Computed values

PBEsol gives BiPSc2 (P6_3/mmc) a calculated bandgap of 0.00 eV.
rVV10 gives C12H8AgN5Se3 (C2) (remark: doubtful) an average electron effective mass of 0.64 mₑ.
r2SCAN gives AgCu2In2Pd3 (R3m) (lattice parameters set to Pd3Au2AgIn2 values) a density of states within about 0.2 eV of the Fermi energy of 0.373 states/eV per atom.
revTPSS predicts that gallium niobate (P1) (P1-ordered, unlike-pair fraction 65%) (remark: doubtful: it includes the strain energy of another functional's geometry) has a ΔE_f of -2.14 eV atom⁻¹.
r2SCAN predicts that Mo5Ni2Ru3 (Cm) (P = 5 GPa) has a calculated bandgap of 0.00 eV.
MACE-MPA-0 (machine-learned potential) gives AuGa3Ge2Sc3 (P-62m) an elastic constant C44 of 50.86 GPa, a Poisson's ratio ν_H in the Hill approximation of 0.344, a longitudinal acoustic velocity (polycrystalline average) of 4.535 km s⁻¹, a v_t (polycrystal) of 2.209 km s⁻¹ and a Debye temperature from elastic constants of 280.8 K.
optPBE-vdW predicts that OsB2 (Pmmn) (on the lattice of FeB2) has a density of states within about 0.2 eV of the Fermi energy of 0.264 states/eV per atom.
LDA gives NbS4Se2Sn2 (C2/m) (-0.75% biaxial strain parallel to (001)) a density of states within about 0.2 eV of the Fermi energy of 0.268 states/eV per atom.
SCAN predicts that AlBN2 (R3m) has a cell volume per atom of 8.2 Å^3/atom.
MACE-MPA-0 (machine-learned potential) predicts that spinel nickel germanate (-3% [110] uniaxial strain) has an E(ε) − E(0) of 7.056 meV/atom and a σ (uniaxial, tension positive) of -7.437 GPa.
MS-B86bl predicts that AuNi (R-3m) has a density of states within about 0.2 eV of the Fermi energy of 0.779 states/eV per atom, an average v_F of 3.932 10⁵ m/s, a spin polarization near the Fermi level of -62.07 % and a largest on-site spin moment of 0.864 μB.
In the lab, BaSiF6 (R-3m) shows a volume of 13.08 Å³/atom (diffraction). LDA gives barium hexafluorosilicate (R-3) a cell volume per atom of 12.5 Å^3/atom.
PBEsol predicts that Mo5Ta2V (I4/mmm) (remark: without LO-TO splitting) has a highest optical phonon frequency at Γ of 295 cm-1.
SCAN gives HfSn3O8 (Cmmm) (-0.75% biaxial strain in the (100) plane) a calculated bandgap of 2.56 eV.
HSE06+D3 gives C2H10N2OTe3W (P2_1/c) a density of 3.902 g/cm^3, an avg. NN distance r_NN of 1.364 angstrom, a cell length a of 9.033 angstrom, a length of lattice vector b of 11.37 angstrom, a length of lattice vector c of 13.78 angstrom and a conventional unit-cell parameter β of 129.2 degrees.
PBEsol predicts that Ti2ReGa2 (P4/mbm) has a density of states within about 0.2 eV of the Fermi energy of 0.392 states/eV per atom.
MS2 gives a 2D sheet of cobalt(II) iodide (lattice parameters set to CdI2 values) an average electron effective mass of 3.07 mₑ.
PBEsol gives AlCaInSe4 (I-4) (+2% biaxial strain parallel to (100)) a cell volume per atom of 28.3 Å^3/atom.
HSE06 gives CoNiTiZn (F-43m) (remark: without LO-TO splitting) a highest optical phonon frequency at Γ of 267 cm-1.
r2SCAN predicts that cubic strontium nickelate has a cell volume per atom of 11.0 Å^3/atom.
HSE06 predicts that c-boron nitride (applied [110]–[001] shear of +2.4%) has an avg. NN distance r_NN of 1.542 angstrom, a shortest N–neighbor distance in the first coordination shell of 1.542 angstrom and a maximum first-shell N–neighbour separation r_max of 1.574 angstrom.
LDA gives CoAl2SO8 (Cmmm) a net spin moment of 0.08 μB/atom.
PBEsol predicts that Sn4GeSiC2 (Pm) (+3% uniaxial strain along [100]) has a density of states within about 0.2 eV of the Fermi energy of 0.256 states/eV per atom, an E(ε) − E(0) of 7.149 meV/atom and a σ (uniaxial, tension positive) of 3.435 GPa.
MACE-MPA-0 (machine-learned potential) gives Cd3MnPt4 (Pmmm) a bulk modulus of 146 GPa.